Within r2SCAN, a $\mathrm{Cd_{Bi}}$ center (8-fold site) in Bi$_{5}$La$_{3}$Mg (space group P6$_{3}$/mcm, No. 193) (1 of 20 replaced) is found to have a length of lattice vector a of 9.843 angstrom, a c of 6.598 angstrom, a mean distance between the dopant and its 8 nearest neighbours of 3.537 angstrom and a relative variation of the volume per atom of -0.116 %.
A neutral P vacancy (site 3 of 7) in In4Ga4P7As (space group P1) (32-atom cell) was studied in PBEsol, where its calculated maximum gap around the Fermi energy equals 0.532 eV and its calculated HOMO-LUMO gap equals 0.000 eV.
Within PBEsol, a neutral Hf-on-Ta antisite in Hf3Ta2C5 (space group C2/m) (30-atom cell, from the pure elements) is found to have a formation enthalpy of -0.57 eV.
Within PBEsol, Fe$_{2}$NiPt$_{6}$ (space group Fmmm, No. 69) is found to have a total magnetic moment per atom of 1.00 μB/atom.
Within HSEsol, the CdKSnTe$_{4}$Tl(010) surface (space group I222, No. 23) (12.6 Å thick) is found to have an ionization energy of 6.04 eV.
Within r²SCAN+D3(BJ), In$_{4}$Sc$_{4}$Y$_{5}$ (space group I4/m, No. 87) is found to have a calculated bandgap energy of 0.00 eV.
Within r2SCAN, ordered Hf$_{1.5}$Zr$_{0.5}$Co (space group Pmc2$_{1}$, No. 26) is found to have an E$_{form}$ of -0.23 eV atom⁻¹.
HfS$_{2}$Se$_{4}$Zr$_{2}$ (space group Cm, No. 8) was studied in rev-vdW-DF2 (remark: doubtful: it includes the strain energy of another functional's geometry), where its E$_{form}$ equals -1.48 eV atom⁻¹.
Within PBEsol, a (010)-oriented film of Ca$_{2}$O$_{4}$V (~14 Å thick, indexed on the ordered crystal's axes) is found to have an ionization energy of 2.26 eV.
the In$_{3}$Zr$_{5}$(110) surface (space group Fmmm, No. 69) (12.7 Å thick) was studied in HSE06, where its work function φ equals 4.13 eV.
Within r2SCAN, Ga$_{3}$RhSr (space group I4mm, No. 107) is found to have a density of states N(E) averaged over approximately E$_{F}$ ± 0.2 eV of 0.496 states/eV per atom.
the AuFe$_{2}$Pt(110) surface (space group P4/mmm, No. 123) (7.6 Å thick) was studied in PBEsol, where its mean nearest-neighbor separation equals 2.605 angstrom, its extent of the slab's atomic coordinates along the surface normal equals 5.925 angstrom and its separation of the closest pair of atoms equals 2.561 angstrom.
Fe substituting for Au in A15 V3Au (space group Pm-3n) (1 in 8) was studied in r2SCAN, where its length of lattice vector a equals 4.814 angstrom, its mean distance between the dopant and its 12 nearest neighbours equals 2.592 angstrom and its relative variation of the volume per atom equals -1.622 %.
Within rev-vdW-DF2, alpha-magnesium dichloride is found to have a volume per atom of 22.4 Å^3/atom. Experimentally, it has a volume of 21.88 Å³/atom (diffraction).
the Ca$_{2}$GaPt$_{2}$Sn$_{3}$(010) surface (space group Cm, No. 8) (10.9 Å thick) was studied in PET-MAD-S 1.6 (machine-learned potential), where its surface energy equals 0.98 J/m².
Within HISS+SOC, Sc3Au2Al2Zn2 (space group Cm) (remark: doubtful: it includes the strain energy of another functional's geometry) is found to have a Sc$_{3}$Au$_{2}$Zn$_{4}$–Sc$_{3}$Au$_{2}$Al$_{4}$ mixing energy (C2/m endmembers as reference) of -13.91 meV atom⁻¹.
Within PBEsol, the CsCuS(100) surface (space group Cmcm, No. 63) (5.3 Å thick) is found to have a calculated E$_{g}$ (direct) of 1.342 eV.
Within PBEsol, CrFe$_{10}$V$_{3}$ (space group Amm2, No. 38) is found to have an average bond length from V to its 8 closest atoms of 2.468 angstrom.
A neutral $\mathrm{V_{O}}$ center in CaCu$_{3}$O$_{12}$Sn$_{4}$ (space group Im$\bar{3}$, No. 204) (periodic cell with 40 atoms) was studied in r2SCAN, where its average outward breathing displacement of the defect's nearest neighbours equals -0.089 angstrom and its max. displacement of host atoms equals 0.221 angstrom.
AtBa$_{2}$NaO$_{6}$ (space group Fm$\bar{3}$m, No. 225) was studied in mTASK (remark: doubtful), where its directionally averaged hole effective mass (harmonic mean) equals 1.764 mₑ.
Within vdW-DF3-opt2, the Al$_{2}$Cu$_{4}$Y(101) surface (space group I4/mmm, No. 139) (11.9 Å thick) is found to have a density of states N(E) averaged over approximately E$_{F}$ ± 0.2 eV of 0.346 states/eV per atom.
Ba$_{2}$Lu$_{2}$O$_{5}$ (space group C2/m, No. 12) was studied in HSE06, where its calculated bandgap energy equals 4.66 eV.
the copper(II) molybdate-III(010) surface (4.8 Å thick) was studied in PBEsol (remark: not the ground state; doubtful: two programs disagree under PBEsol), where its highest spin magnetic moment among all atomic sites equals 0.000 μ_B.
Within GFN1-xTB (tight binding), a two-dimensional structure of ordered PtS$_{0.5}$Se$_{1.5}$ is found to have a calculated maximum gap around the Fermi energy of 1.068 eV and a calculated HOMO-LUMO gap of 1.068 eV.
A $\mathrm{Zn_{Be}}$ center in Ag$_{2}$BeSe$_{4}$Sn (space group I$\bar{4}$2m, No. 121) (1 of 4 replaced) was studied in PBEsol, where its density of states N(E) averaged over approximately E$_{F}$ ± 0.4 eV equals 0.190 states/eV per atom.
Within r²SCAN+SOC, a neutral $\mathrm{In_{Y}}$ center (site 3 of 4) in InN$_{8}$ScY$_{6}$ (space group P2/m, No. 10) (supercell size: 32 atoms, reference: pure elements) (remark: doubtful: it includes the strain energy of another functional's geometry) is found to have a formation enthalpy of 4.22 eV.
Within r2SCAN, a $\mathrm{Re_{Ni}}$ center (site 1 of 2) in Ni$_{4}$O$_{8}$Sr (space group R$\bar{3}$m, No. 166) (1 of 8 replaced) is found to have a density of states N(E) averaged over approximately E$_{F}$ ± 0.4 eV of 0.308 states/eV per atom, a spin polarization ratio near the Fermi energy of 47.67 %, a net spin magnetisation per cell of 6.953 μ_B and a highest spin magnetic moment among all atomic sites of 1.585 μ_B.
Within r2SCAN, aluminium antimonide (space group Cm, No. 8) (remark: doubtful) is found to have a density of states N(E) averaged over approximately E$_{F}$ ± 0.2 eV of 0.257 states/eV per atom.
Fe9Se8 (space group Fm-3m) was studied in PBEsol+DMFT, where its largest persistent d-electron local moment in the paramagnet equals 1.800 μ_B, its maximum equal-time d-shell moment equals 2.353 μ_B and its ratio of the quasiparticle effective mass to the band mass equals 4.519.
The (110) surface of Pt4Pd5Zn (space group Pmmm) (4.5 Å film) was studied in PBEsol, where its surface energy equals 1.73 J/m².
A neutral $\mathrm{Na_{i}}$ center in Mo$_{3}$Na$_{2}$O$_{16}$Te$_{3}$ (space group C2, No. 5) (supercell size: 24 atoms, reference: pure elements) was studied in HSE06, where its formation enthalpy equals -0.76 eV.
Within r2SCAN, GaSc$_{3}$ (space group P6$_{3}$/mmc, No. 194) is found to have a calculated bandgap energy of 0.00 eV.